Ca4SmAsS4 (I4/m) by r2SCAN+rVV10 → average volume per atom 23.7 Å^3/atom
tricopper antimonide (P4/nmm) by r2SCAN meta-GGA → average volume per atom 16.7 Å^3/atom
Mn4ZnC2 (Pnma) by r2SCAN meta-GGA → average volume per atom 10.7 Å^3/atom
Ti23Te10 (C2/m) by DFT (PBEsol) → average volume per atom 19.1 Å^3/atom
In2Ta4N3 (P-6m2) by HSEsol → average volume per atom 13.7 Å^3/atom
GeSiTe (Cmcm) by r2SCAN+D4 → average volume per atom 27.0 Å^3/atom
Ag3Al2C (P63/mmc) by r2SCAN meta-GGA → average volume per atom 14.7 Å^3/atom
W5Si6 (I4/mmm) by r2SCAN meta-GGA → average volume per atom 13.9 Å^3/atom
Dy2CrO6 (C2/c) by r2SCAN meta-GGA → average volume per atom 12.2 Å^3/atom
TiV2N3 (P-3m1) by r2SCAN meta-GGA → average volume per atom 9.2 Å^3/atom
potassium niobium oxide (P4mm) by r2SCAN meta-GGA → average volume per atom 13.0 Å^3/atom [measured: volume = 12.98 Å³/atom (diffraction)]
BaBe2As2 (I4/mmm) by r2SCAN meta-GGA → average volume per atom 19.8 Å^3/atom
NiRuSbTe3 (P21) by r2SCAN meta-GGA → average volume per atom 22.2 Å^3/atom
ZnVO3F (Pmn21) by r2SCAN+rVV10 → average volume per atom 10.4 Å^3/atom
PbPt35S36 (Pmm2) by r2SCANh → average volume per atom 18.8 Å^3/atom
cobalt sesquioxide (C2/m) by r2SCAN+U → average volume per atom 9.7 Å^3/atom